Computed values

Hg₄SSeTe₂ in P3m1, trigonal, +0.8% uniaxial strain along [0001] by PET-OMAD-S (machine-learned potential) => volume 30.8 Å³ per atom
Al$_{5}$In$_{3}$P$_{2}$N$_{2}$Sb$_{4}$ in Cm, #8 by PBE => density of states within about 0.4 eV of the Fermi level 0.228 states/eV per atom
Al$_{4}$HfZrC$_{5}$ in R3m, #160, P = 6 GPa by BLYP => theoretical band gap 0.00 eV
Ti$_{2}$CN in P$\bar{3}$m1, #164 by PBE => volume 9.9 Å³ per atom
WTaSe4 in P-3m1 by r2SCAN => theoretical band gap 0.00 eV
Ba$_{3}$Hf$_{3}$Al$_{2}$ in P$\bar{4}$m2, #115, P = 1.5 GPa by WC => theoretical band gap 0.00 eV
B$_{6}$N$_{5}$P in P$\bar{6}$2m, #189 by LDA => theoretical smallest direct gap 0.959 eV
alpha-GeSe by GW (G0W0@PBEsol) => theoretical smallest direct gap 1.173 eV [expt.: smallest direct gap = 1.21 eV (orthorhombic layered, 300 K, photoreflectance)]
Li2PNbS6 in R3, +2% uniaxial strain along [1-100] by PBE+D3(BJ) (remark: doubtful) => hole mass (harmonic mean over directions) 1.307 m_e
LiBiSn$_{2}$O$_{6}$ in P4/mmm, #123 by PBE => lattice constant a 4.053 Å, lattice constant c 8.183 Å, density 6.785 g/cm³, mean distance to the nearest neighbour 2.188 Å
BiSbSeTe2, sheet by HSE06 => ionization potential 5.54 eV
Ba$_{2}$FeTaO$_{6}$ in P4/mmm, #123 by PBE (remark: not the ground state) => density 7.340 g/cm³, mean distance to the nearest neighbour 2.158 Å, lattice constant a 4.024 Å, lattice constant c 8.489 Å, mean distance from the Fe site to its 6 nearest neighbours 2.095 Å
CrN in P$\bar{6}$m2, #187, (11$\bar{2}$0) plane strained biaxially by -2.4% by PBE => strain normal to the (11-20) plane 1.327 %
CaZn$_{2}$PAs in P3m1, #156 by PBEsol => theoretical band gap 0.59 eV
Ge2Si in P3m1, +1% uniaxial strain along [11-20] by PBEsol => volume 22.0 Å³ per atom
Te-I, [11$\bar{2}$0] axis strained uniaxially by +2% by PBE+D3(BJ) => lowest optical phonon at the zone centre (negative if imaginary) 79.98 cm⁻¹
diamond (C), (001) plane strained biaxially by +2.4% by vdW-DF-cx => volume 5.9 Å³ per atom [expt.: unstrained C (Fd-3m): volume = 5.67 Å³/atom (293 K, diffraction)]
Na$_{4}$AuBiS$_{4}$ in C2/m, #12, [010] axis strained uniaxially by -2.4% by PET-MAD-S 1.6 (machine-learned potential) => volume 24.2 Å³ per atom
In$_{3}$AlB$_{2}$N$_{6}$ in P31m, #157 by LDA => formation energy -0.40 eV per atom
K2Se3 in Cmc21, -1% biaxial strain in the (010) plane by CHGNet 0.3.0 (machine-learned potential) (remark: doubtful: it relaxed to a cell whose proportions differ from the given one's by over 8%; without LO-TO splitting) => highest zone-center phonon frequency 182 cm⁻¹
HfTiZr2O8 in I-42m, +1.5% uniaxial strain along [001] by PBE => mean electron effective mass 2.99 electron masses
InGa$_{5}$N$_{6}$ in Cm, #8, [001] axis strained uniaxially by +3% by HSE06@PBE => theoretical smallest direct gap 2.129 eV
SnSi$_{3}$ in P$\bar{4}$m2, #115, (001) plane strained biaxially by -1.5% by GFN1-xTB (tight binding) (remark: without LO-TO splitting) => highest zone-center phonon frequency 466 cm⁻¹
Co$_{3}$Cu$_{2}$ in P3m1, #156, (0001) plane strained biaxially by +1% by PET-OMat-S (machine-learned potential) => volume 11.4 Å³ per atom